compound & space group & functional & result & expt. \\
\hline
monoclinic Mn$_{7}$C (manganese carbide) & No. 12 & r2SCAN & heat of formation 0.01 eV atom⁻¹ & - \\
B$_{2}$O$_{3}$-I & - & r2SCAN & compression modulus 51 GPa & B2O3 (amorphous): bulk modulus 12.83 GPa (adiabatic, from measured elastic constants, Brillouin scattering) \\
FeVO4 & Cmcm & r²SCAN+U & compression modulus 101 GPa & FeVO4 (P2/c): bulk modulus 174 GPa (high-pressure powder XRD) \\
orthorhombic BaNi$_{2}$Cl$_{6}$ (barium nickel chloride) & No. 62 & r²SCAN+U & heat of formation -1.60 eV atom⁻¹ & - \\